Simulation summary

| crystal | symmetry | system | functional | remark | result | observed |
|---|---|---|---|---|---|---|
| MgY2Zn | Fm-3m | - | WC | - | ΔEf -0.17 eV/atom | - |
| SiS2 | I4/mcm | - | DFT-LDA | - | ΔEf 0.03 eV/atom | SiS2 (Ibam): formation enthalpy = -250.6 kJ/mol (298 K) |
| Ag1 As1 Ca1 O4 | I4̄, #82 | - | GGA-PBEsol | - | theoretical energy band gap 1.43 eV | - |
| MgZnCdS3 | P1 | - | GGA-PBEsol | - | polycrystalline transverse sound velocity 2.421 km s⁻¹; Debye temperature from elastic constants 289.0 K | - |
| Hf2GaN | R3m | at 5 GPa | r2SCAN meta-GGA | - | ab-plane electron-phonon resistivity at 300 K 18.20 micro-ohm cm; 300 K lattice-scattering resistivity along c 35.14 micro-ohm cm; electron-phonon mass enhancement parameter λ 0.369; mean free path of electrons at 300 K 7.631 nm | - |
| Cd1 Mn2 O6 Sn1 | R3, #146 | - | evGW@r2SCAN | - | theoretical energy band gap 2.68 eV | - |
| ordered Mg₀.₃₇₅Cd₀.₁₂₅Zn₀.₅Se | P3m1, #156 | - | r2SCAN meta-GGA | - | theoretical energy band gap 1.63 eV | - |
| Ca2OS | R-3m | - | optB88-vdW | - | bulk elastic modulus 79 GPa | - |
| BaSrZr2O6 | I-42m | - | r2SCAN+D3(BJ)-ATM | - | highest Γ-point phonon frequency of the simulation cell 801.0 1/cm | - |
| La4CuIn3 | Pmm2 | +1% uniaxial strain along [010] | HSE06 hybrid DFT | - | theoretical energy band gap 0.00 eV | - |
| Bi2Se2ICl | Cm | - | rVV10 | - | ΔEf -0.67 eV/atom | - |
| Ir7 Ti1 | Fm3̄m, #225 | - | PET-OMat-S (machine-learned potential) | without LO-TO splitting | highest optical phonon frequency at Γ 204 1/cm | - |
| Ag1 As1 Ga2 Te2 | I4̄m2, #119 | - | sX-LDA | - | theoretical Eg (direct) 0.440 eV | - |
| GaBP2 | P-4m2 | +1.6% uniaxial strain along [100] | GW (G0W0@HSE06) | - | theoretical Eg (direct) 1.593 eV | - |
| CaHfO3 | R-3c | - | r2SCAN meta-GGA | - | volume 12.8 Å³/atom | - |
| Bi1 Br1 S1 | P2₁/m, #11 | (100) plane strained biaxially by -0.8% | MACE-MPA-0+D3(BJ) (machine-learned potential) | - | volume 30.1 Å³/atom | unstrained Bi1 Br1 S1 (Pnma): volume = 26.00 Å³/atom (diffraction) |
| Nb5 S6 Ta1 | P3̄1m, #162 | (0001) plane strained biaxially by +1% | MACE-MPA-0 (machine-learned potential) | without LO-TO splitting | highest optical phonon frequency at Γ 379 1/cm | - |
| As1 Pd1 Y1 | F4̄3m, #216 | - | PET-MAD-S 1.6+D3(BJ) (machine-learned potential) | without LO-TO splitting | highest optical phonon frequency at Γ 188 1/cm | - |
| Bi1 Ga2 Rh4 Sb1 Ta4 | I4̄, #82 | - | HSE06 hybrid DFT | - | ΔEf -0.60 eV/atom | - |
| Cd2 Fe3 Si1 | R3̄m, #166 | (0001) plane strained biaxially by +1.6% | r2SCAN meta-GGA | - | volume 15.0 Å³/atom | - |
| Mo4MgGeC2 | P-6m2 | - | r2SCAN meta-GGA | - | electron-phonon resistivity at 300 K 36.6 micro-ohm cm | - |
| ZrHfNbN3 | P3m1 | -0.75% biaxial strain in the (0001) plane | r2SCAN meta-GGA | - | D(E) averaged from about 0.2 eV below to about 0.2 eV above EF 0.333 states/eV per atom; E(ε) − E(0) 1.877 meV per atom; ⟨σ∥⟩ (tension positive) -3.535 GPa | - |
| Ru2CuAl3 | P4/mmm | - | HSE06 hybrid DFT | - | D(E) averaged from about 0.2 eV below to about 0.2 eV above EF 0.219 states/eV per atom | - |
| Cu2 Ga1 Ti1 | P4/mmm, #123 | - | r2SCAN meta-GGA | - | electron-phonon resistivity at 300 K 27.1 micro-ohm cm | - |